DFT results

## orthorhombic Ti6Cd2Cu (Fmmm, no. 69), +2.25% uniaxial strain along [010]
DFT (PBEsol) results
lowest optical phonon frequency at Γ (imaginary shown as negative): 88.51 cm^-1

## hexagonal TaMoRh6 (P-6m2, no. 187)
DFT (PBEsol) results
lowest optical phonon frequency at Γ (imaginary shown as negative): 120.4 cm^-1
300 K lattice-scattering resistivity in the basal plane: 13.27 μΩ·cm
300 K lattice-scattering resistivity along c: 12.51 μΩ·cm
electron-phonon mass enhancement parameter λ: 0.265
electron MFP at 300 K: 10.28 nm

## orthorhombic ZnGeO3 (Pmma, no. 51)
rVV10 results
lowest optical phonon frequency at Γ (imaginary shown as negative): -33.10 cm^-1

## orthorhombic Ag8CuNi (Cmmm, no. 65), -1.5% biaxial strain in the (001) plane
DFT (PBEsol) results
lowest optical phonon frequency at Γ (imaginary shown as negative): 73.69 cm^-1

## orthorhombic YNiB2 (Amm2, no. 38), at 4 GPa
DFT (PBEsol) results
lowest optical phonon frequency at Γ (imaginary shown as negative): 151.9 cm^-1

## orthorhombic Cd4HgS3Se2 (Imm2, no. 44)
PET-OMat-S+D3(BJ) (machine-learned potential) results
lowest optical phonon frequency at Γ (imaginary shown as negative): 25.70 cm^-1
mean phonon thermal conductivity κph at a temperature of 300 K: 1.863 W/mK
isotopically pure lattice thermal conductivity κ_pure at 300 K, averaged over x, y and z: 1.879 W/mK

## alpha-TeO2, -2% biaxial strain in the (110) plane
r2SCAN meta-GGA results
lowest optical phonon frequency at Γ (imaginary shown as negative): 60.87 cm^-1
ε∞ (isotropic average): 5.210
mean long-wavelength refractive index: 2.283
experimental value: unstrained TeO2 (P41212): refractive index 2.26 (at 633 nm); unstrained TeO2 (alpha, tetragonal paratellurite, P41212): electronic permittivity 5.38 (single crystal, along c, 300 K, FT-IR reflectance)

## rhombohedral ZnRhF6 (R-3, no. 148), +1.6% biaxial strain in the (0001) plane
SevenNet-0 (machine-learned potential) results
lowest optical phonon frequency at Γ (imaginary shown as negative): 96.61 cm^-1

## cubic CdRhNiIn (F-43m, no. 216)
DFT (PBEsol) results
lowest optical phonon frequency at Γ (imaginary shown as negative): 132.2 cm^-1

## ZrRu4Ga3 (P4/mmm)
HSE06 hybrid DFT results
lowest optical phonon frequency at Γ (imaginary shown as negative): 124.4 cm^-1

## trigonal Rb6Te2SeS (P3, no. 143)
r2SCAN meta-GGA results
lowest optical phonon frequency at Γ (imaginary shown as negative): 50.15 cm^-1
ε∞ (isotropic average): 3.521
mean long-wavelength refractive index: 1.876
ne − no: 0.083

## Hf2CrIn (P4/mmm), +0.8% uniaxial strain along [100]
r2SCAN meta-GGA results
lowest optical phonon frequency at Γ (imaginary shown as negative): 83.11 cm^-1